DFT results

[HSE06, with r2SCAN's spin-orbit correction] SrLaGa3O7 (space group Cmm2), wavelength: 193, thickness: 1200, diameter: 40, bias: 3, gap: HSE06, bands: semilocal: calculated band gap in the photodiode = 5.04 eV
[r2SCAN, an upper bound] LiScTi2O6 (space group R3): depth of the polar well = 16.6 meV per atom, barrier to reversing the polarisation = 73.2 meV per atom
[r2SCAN+D4] LuTe2 (space group P-3m1): formation energy = -1.09 eV per atom
[r2SCAN, from the optical spectrum] Pt3Te26 (space group C2/m), wavelength: 633, thickness: 10: plasma energy of the free electrons = 3.82 eV
[r2SCAN, at 300 K with vibrations] Ca4Ta2O9 (space group P-3c1): volume at 300 K with vibrations by r2SCAN = 13.60 Å³ per atom
[PBEsol] Cu9Al3Ge (space group P-43m): shear modulus = 65 GPa, Young's modulus = 170 GPa
[r2SCAN] Ba2OsIr3B4 (space group P-4m2), (001) surface: surface energy = 0.85 J/m²
[r2SCAN] Ca3LaSi8 (space group P-3m1): volume = 21.3 Å³ per atom
[r2SCAN+rVV10] Ca2PtInGaAs3 (space group P3m1): energy above competing phases = 88 meV/atom, states at Fermi level = 0.31 per eV per atom
[r2SCAN+rVV10] 2H-tungsten disulfide (space group P63/mmc), temperature: 300: lattice thermal conductivity along c at 300 K by the Boltzmann equation in r2SCAN = 1.90 W/(m K), rise in the lattice thermal conductivity in r2SCAN with dispersion forces at 300 K with one isotope of each element = 32.8 % [experiment: thermal conductivity = 1.7 W/(m K) (along c, 295 K)]
[r2SCAN+DMFT at 600 K with a fixed double counting] L10 CoNi, double counting: fixed, bands: r2scan, kelvin: 600: resistivity's change with a tenth of the assumed scattering rate = 39 %, paramagnet's electronic thermal conductivity at 600 K by DMFT = 46.9 W/(m K)
[r2SCAN] γ-TiCu (space group P4/nmm): shear modulus = 67 GPa, Young's modulus = 174 GPa [experiment: TiCu (amorphous): Young's modulus = 96.7 GPa (293 K)]
[Boltzmann equation in PET-MAD, on a structure that the potential relaxed and DFT didn't] Li2Ge2O5 (space group Imm2), temperature: 300: mean lattice thermal conductivity at 300 K by the Boltzmann equation in a learned potential = 24.15 W/(m K), lattice thermal conductivity in its best direction at 300 K by the Boltzmann equation in a learned potential = 52.78 W/(m K), lattice thermal conductivity in its worst direction at 300 K by the Boltzmann equation in a learned potential = 7.80 W/(m K), ratio of the best direction's lattice thermal conductivity to the worst's at 300 K by the Boltzmann equation in a learned potential = 6.77, mean lattice thermal conductivity with one isotope of each element at 300 K by the Boltzmann equation in a learned potential = 25.34 W/(m K), mean width of the phonons, as a share of their frequency, at 300 K by the Boltzmann equation in a learned potential = 1.07 %
[r2SCANh] Cs3(P2O2F10)(PF6) (space group P-1): calculated band gap = 6.19 eV
[HSE06 with spin-orbit coupling] HgAlAsTe (space group Pmm2): excess of the least direct gap over the band gap with spin-orbit coupling in HSE06 = 0.00 eV
[r2SCAN+rVV10] CsRbMgHg2Te4 (space group Ima2), (010) slab: ionization potential = 4.89 eV
[r2SCAN] Hf4Sb5Te3 (space group Pmm2): density = 9.35 g/cm³, energy above competing phases = 24 meV/atom, cohesive energy = 4.39 eV/atom, states at Fermi level = 0.32 per eV per atom
[HSE06] CaTiTeO6 (space group P312): calculated band gap = 4.39 eV
[the Boltzmann equation for a metal (r2SCAN, scaled by Ziman's formula, with PBEsol's spin-orbit correction)] RhIr2Sn3 (space group Pmc21), spin-orbit: if heavy: phonon-limited resistivity at 77 K by Ziman's formula in r2SCAN, with any correction for spin-orbit coupling = 1.28 μΩ cm
[r2SCAN] scandium vanadate (space group P2/c): density = 4.34 g/cm³, energy above competing phases = 57 meV/atom, cohesive energy = 6.43 eV/atom [experiment: ScVO4 (I41/amd): density = 3600 kg/m³]
[r2SCAN+rVV10] Ca2Pr3As4Br (space group R-3m), temperature: 300: share of the heat-carrying phonons' scattering that is by four-phonon collisions at 300 K by the Boltzmann equation in r2SCAN = 17.2 %, free path beyond which half of the heat is carried at 300 K by the Boltzmann equation in r2SCAN = 15.8 nm
[phonons alone in PBEsol, with the spins held in order, at 300 K] tetragonal triiron boride (space group I-4) (remark: relaxed again into space group I-42m): phonon-limited mean free path of electrons at 300 K = 3.0 nm, phonon-limited resistivity at 300 K = 80.33 μΩ cm
[r2SCAN] CaY3O2N2 (space group R-3m), (01-18) slab: work function = 2.47 eV
[r2SCAN] BiTa7O19 (space group P-6c2): shear modulus = 36 GPa, Young's modulus = 101 GPa